First-principles data

tetragonal Al4Eu (space group I4/mmm, No. 139) by r2SCAN+rVV10 → net magnetization 1.41 μB per atom [lab value: saturation moment per atom = 1.4 μB (tetragonal BaAl4-type, single crystal, 1.8 K, magnetisation isotherms up to 7 T)]
monoclinic MoSe6Te2V3 (space group Pm, No. 6) by rev-vdW-DF2 → net magnetization 0.14 μB per atom